B1 AlSb | PET-OMAD-S (machine-learned potential) | volume 23 Å³/atom [measured: AlSb (F-43m): volume = 28.86 Å³/atom (diffraction)]
ordered Ga0.5In0.5N (P3m1), under an applied pressure of 0.5 GPa | PBE | lowest zone-center optical phonon frequency (negative if imaginary) 105.5 1/cm
ordered NaCl0.75Br0.25 (I4/mmm) | WC | m_e* 0.37 m_0
MnFeNi2 (Pmmm), (001)-plane biaxial strain: -1.2% | SevenNet-l3i5 (machine-learned potential) | volume 11 Å³/atom